Computed values

Experiment gives undoped Lu2O3 (cubic, Ia-3) a band gap of 5.8 eV. DD-RSH-CAM gives sulfur at the oxygen position (S<sub>O</sub>) in lutetium oxide (space group No. 167) (1 out of 18) a computed max. energy gap near E<sub>F</sub> of 6.078 eV and a computed energy separation between the highest filled and lowest empty states of 6.078 eV.
HSE12s predicts that germanium at the cadmium position (Ge<sub>Cd</sub>) in magnesium cadmium zinc oxide MgCdZn<sub>2</sub>O<sub>4</sub> (space group No. 82) (1 out of 5) has a computed max. energy gap near E<sub>F</sub> of 2.572 eV and a computed energy separation between the highest filled and lowest empty states of 0.000 eV.
When undoped Si3N4 (P31c) is measured, the optical gap is 5.6 eV (powder, diffuse reflectance edge). r2SCAN gives tellurium at the silicon position (Te<sub>Si</sub>) (site 2 of 2) in alpha-silicon nitride (space group No. 159) (1 out of 12) a computed max. energy gap near E<sub>F</sub> of 2.479 eV and a computed energy separation between the highest filled and lowest empty states of 2.479 eV.
HSE06 predicts that beryllium at the aluminum position (Be<sub>Al</sub>) (next to 2 As and 2 Sb) in Al<sub>3</sub>As<sub>3</sub>GaSb (space group No. 38) (1 out of 12) has a computed max. energy gap near E<sub>F</sub> of 0.609 eV and a computed energy separation between the highest filled and lowest empty states of 0.000 eV.
HSE06 gives the sodium yttrium thallium bromide Na<sub>2</sub>YTlBr<sub>6</sub> (space group No. 146) a computed max. energy gap near E<sub>F</sub> of 4.950 eV and a computed energy separation between the highest filled and lowest empty states of 4.950 eV.
M06-SX gives Cd3Zn3TeS3Se2 (space group Cm) a computed max. energy gap near E<sub>F</sub> of 1.774 eV and a computed energy separation between the highest filled and lowest empty states of 1.774 eV.
r2SCAN gives AuCl<sub>2</sub>IRb<sub>4</sub> (space group No. 10) a computed max. energy gap near E<sub>F</sub> of 3.583 eV and a computed energy separation between the highest filled and lowest empty states of 3.583 eV.
HSE06 gives the magnesium zinc sulfide Mg<sub>2</sub>Zn<sub>3</sub>S<sub>5</sub> (space group No. 44) a computed max. energy gap near E<sub>F</sub> of 3.704 eV and a computed energy separation between the highest filled and lowest empty states of 3.704 eV.
r2SCAN predicts that a neutral nitrogen monovacancy (V<sub>N</sub>) (site 3 of 3) in yttrium scandium indium nitride YSc<sub>3</sub>In<sub>2</sub>N<sub>6</sub> (space group No. 5) (cell size N<sub>atoms</sub> = 36) has a computed max. energy gap near E<sub>F</sub> of 1.181 eV and a computed energy separation between the highest filled and lowest empty states of 0.000 eV.
RS-DDH gives the cesium nickel sulfide Cs<sub>2</sub>Ni<sub>3</sub>S<sub>4</sub> (space group No. 69) a computed max. energy gap near E<sub>F</sub> of 2.550 eV and a computed energy separation between the highest filled and lowest empty states of 2.550 eV.
DD-RSH-CAM predicts that a neutral iodine monovacancy (V<sub>I</sub>) (3-fold site) in rubidium beryllium iodide RbBeI<sub>3</sub> (space group No. 12) (cell size N<sub>atoms</sub> = 30) has a computed max. energy gap near E<sub>F</sub> of 3.371 eV, a computed energy separation between the highest filled and lowest empty states of 3.371 eV, a total spin moment m<sub>s</sub> of the cell of 1 μ_B and a maximum site-projected spin moment of 0.213 μ_B.
r2SCAN+rVV10 predicts that the cadmium indium aluminum oxide Cd<sub>3</sub>InAlO<sub>6</sub> (space group No. 160) has a computed max. energy gap near E<sub>F</sub> of 0.457 eV and a computed energy separation between the highest filled and lowest empty states of 0.457 eV.
r2SCAN gives a neutral zinc monovacancy (V<sub>Zn</sub>) (site 2 of 7) in S<sub>6</sub>SeZn<sub>7</sub> (space group No. 160) (cell size N<sub>atoms</sub> = 42) (remark: doubtful: the moment doesn't fit the electron count, so bands are partly filled on this k-mesh) a computed max. energy gap near E<sub>F</sub> of 2.237 eV and a computed energy separation between the highest filled and lowest empty states of 0.000 eV.
HSE12s gives a neutral native copper interstitial (Cu<sub>i</sub>) in chalcocyanite (copper sulfate) (cell size N<sub>atoms</sub> = 48) (remark: not the ground state; doubtful) a computed max. energy gap near E<sub>F</sub> of 2.374 eV.
PBE0 predicts that potassium at the calcium position (K<sub>Ca</sub>) in orthorhombic CaGe<sub>2</sub>O<sub>5</sub> (1 out of 4) has a computed max. energy gap near E<sub>F</sub> of 3.121 eV, a computed energy separation between the highest filled and lowest empty states of 3.121 eV, a total spin moment m<sub>s</sub> of the cell of 1 μ_B and a maximum site-projected spin moment of 0.479 μ_B.
HSE06 gives a neutral vacancy on the In sublattice (V_{In}) in indium gallium aluminum sulfide (InGaAl2S6) (space group C2/c) (simulation box of 40 atoms) a computed max. energy gap near E<sub>F</sub> of 2.300 eV and a computed energy separation between the highest filled and lowest empty states of 0.000 eV.
BLYP predicts that Ca<sub>2</sub>IKO<sub>6</sub> (space group No. 146) has a computed max. energy gap near E<sub>F</sub> of 2.733 eV and a computed energy separation between the highest filled and lowest empty states of 2.733 eV.
HISS predicts that a neutral gallium monovacancy (V<sub>Ga</sub>) (site 1 of 3) in AlAs<sub>2</sub>Ga<sub>3</sub>P<sub>2</sub> (space group No. 6) (cell size N<sub>atoms</sub> = 32) (remark: doubtful: the moment doesn't fit the electron count, so bands are partly filled on this k-mesh) has a computed max. energy gap near E<sub>F</sub> of 1.220 eV, a computed energy separation between the highest filled and lowest empty states of 0.000 eV, a total spin moment m<sub>s</sub> of the cell of 1.5 μ_B and a maximum site-projected spin moment of 0.401 μ_B.
r2SCAN gives neutral antisite platinum on the arsenic sublattice (Pt<sub>As</sub>) in AsPtSb (space group No. 198) (cell size N<sub>atoms</sub> = 48) a computed max. energy gap near E<sub>F</sub> of 0.233 eV and a computed energy separation between the highest filled and lowest empty states of 0.000 eV.
As measured, Mg0.5Zn0.5O (alloy) has a band gap of 4.5 eV (film, metastable solid solution). DSH predicts that nitrogen at the oxygen position (N<sub>O</sub>) (site 3 of 4) in magnesium zinc oxide MgZnO<sub>2</sub> (space group No. 65) (1 out of 12) (remark: doubtful: a hybrid seldom loses a moment, so this one has probably kept a false state from its start) has a computed max. energy gap near E<sub>F</sub> of 3.474 eV, a computed energy separation between the highest filled and lowest empty states of 0.000 eV, a total spin moment m<sub>s</sub> of the cell of 0.000 μ_B and a maximum site-projected spin moment of 0.000 μ_B.
Experiment gives undoped CuAlS2 (I-42d) a band gap of 3.5 eV (optical absorption and thermoreflectance). HSE06 predicts that palladium at the aluminum position (Pd<sub>Al</sub>) in chalcopyrite copper aluminum disulfide (space group No. 122) (1 out of 8) (remark: doubtful: the run may have ended in a false, metastable or unconverged electronic or spin state) has a computed max. energy gap near E<sub>F</sub> of 2.181 eV, a computed energy separation between the highest filled and lowest empty states of 0.000 eV, a total spin moment m<sub>s</sub> of the cell of 1 μ_B and a maximum site-projected spin moment of 0.428 μ_B.
HSE06 predicts that phosphorus at the sulfur position (P<sub>S</sub>) in Ag<sub>3</sub>SSe<sub>3</sub>V (space group No. 160) (1 out of 4) has a computed max. energy gap near E<sub>F</sub> of 1.315 eV and a computed energy separation between the highest filled and lowest empty states of 0.000 eV.
N12-SX gives neutral antisite magnesium on the tin sublattice (Mg<sub>Sn</sub>) in magnesium indium tin oxide MgIn<sub>2</sub>SnO<sub>6</sub> (space group No. 146) (cell size N<sub>atoms</sub> = 40) a computed max. energy gap near E<sub>F</sub> of 2.905 eV, a computed energy separation between the highest filled and lowest empty states of 0.571 eV, a total spin moment m<sub>s</sub> of the cell of 2 μ_B and a maximum site-projected spin moment of 0.419 μ_B.
In the lab, ZnSiP2 (I-42d) shows a band gap of 2.1 eV (chalcopyrite). optB88-vdW predicts that chalcopyrite zinc silicon phosphide (space group No. 122) has a computed max. energy gap near E<sub>F</sub> of 1.393 eV and a computed energy separation between the highest filled and lowest empty states of 1.393 eV.
HSE12s predicts that a neutral Al-on-Ga antisite (site 1 of 3) in Ga3Al3N5P (space group Cm) (36-atom cell) has a computed max. energy gap near E<sub>F</sub> of 0.966 eV and a computed energy separation between the highest filled and lowest empty states of 0.966 eV.
HSE06 gives zinc at the mercury position (Zn<sub>Hg</sub>) (next to 4 Te) in Cd<sub>2</sub>HgSeTe<sub>2</sub> (space group No. 156) (25% Zn-doped) a computed max. energy gap near E<sub>F</sub> of 0.399 eV and a computed energy separation between the highest filled and lowest empty states of 0.399 eV.
r2SCAN+rVV10 gives aluminum at the germanium position (Al<sub>Ge</sub>) in a sheet of germanium selenide (6.25% Al-doped) a computed max. energy gap near E<sub>F</sub> of 1.447 eV and a computed energy separation between the highest filled and lowest empty states of 1.447 eV.
evGW@r2SCAN predicts that Ga<sub>7</sub>InP<sub>6</sub>Sb<sub>2</sub> (space group No. 6) has a computed max. energy gap near E<sub>F</sub> of 1.176 eV and a computed energy separation between the highest filled and lowest empty states of 1.176 eV.
Experimentally, Ba2In2O5 (Ima2) has an optical gap of 2.94 eV (at an unstated temperature, by diffuse reflectance spectroscopy, on a polycrystal). HSE06 gives barium indate (space group No. 12) a computed max. energy gap near E<sub>F</sub> of 3.188 eV and a computed energy separation between the highest filled and lowest empty states of 3.188 eV.
optB88-vdW predicts that platinum at the tantalum position (Pt<sub>Ta</sub>) in lanthanum tantalate (space group No. 36) (1 out of 4) has a computed max. energy gap near E<sub>F</sub> of 1.688 eV and a computed energy separation between the highest filled and lowest empty states of 0.096 eV.
DD-r2SCANH gives Na2MnSiO4 (space group Pc) a computed max. energy gap near E<sub>F</sub> of 5.510 eV, a computed energy separation between the highest filled and lowest empty states of 5.510 eV and a maximum site-projected spin moment of 4.308 μ_B.
r2SCAN gives Sn substituting for Al (site 1 of 3) in In5Al3As8 (space group R3m) (1 in 9) a computed max. energy gap near E<sub>F</sub> of 0.446 eV and a computed energy separation between the highest filled and lowest empty states of 0.000 eV.